Calculated properties

ordered In0.5Al0.5N in Cm, #8, Si-for-Al substitution (site 2 of 3), site fraction 1/8 / PET-OMat-S (machine-learned potential) / ΔE_sub: 1.1 eV
(010)-oriented ZrLa2CaO6 surface in P2_1/c, #14, film 6.0 angstroms in thickness / HSE06 / calculated minimum direct energy gap: 4.511 eV
Mo2WS6 in Cm, #8, neutral S-on-Mo antisite, 36 atoms per supercell, pure elements as reference / N12 (remark: doubtful: it includes the strain energy of another functional's geometry) / E_form: 6.4 eV
PtPd3Au2 in P4/mmm / EAM (force field) / bulk modulus B_0: 195 GPa
VCu3SeS3 in R3m, #160 / PBEsol / enthalpy of formation: -0.6 eV atom⁻¹
Al4AgCo3 in Im-3m, #229 / PBEsol / D(E) averaged from about 0.4 eV below to about 0.4 eV above E_F: 0.510 states/eV per atom / spin polarization P close to the Fermi level: 8.44 % / maximum spin magnetic moment on a single atom: 0.449 Bohr magnetons
(100)-oriented RuCoSrGe2 surface in I-4m2, #119, film 4.1 angstroms in thickness / r2SCAN+rVV10 / D(E) averaged from about 0.2 eV below to about 0.2 eV above E_F: 0.485 states/eV per atom / spin polarization P close to the Fermi level: 6.82 % / maximum spin magnetic moment on a single atom: 1.797 Bohr magnetons
(0001)-oriented CoMgO3 surface in R-3, #148, film 9.0 angstroms in thickness / r2SCAN / calculated band gap: 0.0 eV
(101)-oriented Cs2TeCl4I2 surface in I4/mmm, #139, film 12.5 angstroms in thickness / LDA (remark: doubtful: it includes the strain energy of another functional's geometry) / specific surface energy: 0.1 J/m²
(11-20)-oriented SnPdZr surface in P6_3/mmc, #194, film 9.3 angstroms in thickness / r2SCAN / specific surface energy: 1.4 J/m²
TiHf2SiO8 in Cmm2, #35, neutral missing O atom (site 3 of 4), cell size N_atoms = 24 / PBEsol (remark: doubtful: the cell isn't fully relaxed) / net spin magnetization integrated over the cell: 1.234 Bohr magnetons / maximum spin magnetic moment on a single atom: 0.794 Bohr magnetons
NiV3 in Pm-3n, #223, W-for-Ni substitution, site fraction 1/8 / vdW-DF-cx (remark: doubtful: it includes the strain energy of another functional's geometry) / ΔE_sub: 0.8 eV
rhombohedral BiFeO3 in R3c, Ta substituting for Fe, 1 in 6 / LDA (remark: doubtful: the moment doesn't fit the electron count, so bands are partly filled on this k-mesh) / net spin magnetization integrated over the cell: 4.041 Bohr magnetons / maximum spin magnetic moment on a single atom: 3.550 Bohr magnetons
Ta2Ni3Rh in Amm2 / HSE06 / calculated band gap: 0.0 eV
ordered Ta0.25Nb0.75W in Pmmm, #47 / HSE06 / bulk modulus B_0: 255 GPa
(110)-oriented AlRu2Ti surface in P4/mmm, #123, film 6.4 angstroms in thickness / PET-OMat-S (machine-learned potential) / specific surface energy: 2.4 J/m²
Ag9Cu in C2/m, (110) surface, 11.2 Å film / HSE06 / calculated band gap: 0.0 eV
(100)-oriented SnCs2BrI3 surface in Immm, #71, film 14.4 angstroms in thickness / HISS (remark: doubtful: it includes the strain energy of another functional's geometry) / specific surface energy: 0.1 J/m²
Ti2PdZn in I4/mmm, (100) surface, 5.8 Å film / PET-MAD-S 1.6 (machine-learned potential) / specific surface energy: 1.9 J/m²
wurtzite CdTe, Na-for-Cd substitution, site fraction 1/18 / r2SCAN / calculated maximum gap around the Fermi energy: 1.287 eV / calculated HOMO-LUMO gap: 0.000 eV; vs measured: CdTe (P63mc): band gap = 1.47 eV (film, UV-Vis absorption)
Al3In4P2As5 in P1, #1, Sn-for-As substitution (site 2 of 5), site fraction 1/10 / r2SCAN (remark: doubtful) / ΔE_sub: 1.9 eV
CuRbCs4Sb2 in R-3m, #166 / HSE06 / V/N: 45 Å^3/atom
(100)-oriented Zn7Ir3 surface in C2/m, #12, film 13.3 angstroms in thickness / LDA / E_vac − E_F: 4.3 eV
MnCo2Al in Fm-3m, Rh substituting for Co, 1 in 16 / N12 (remark: doubtful: it includes the strain energy of another functional's geometry) / ΔE_sub: -0.2 eV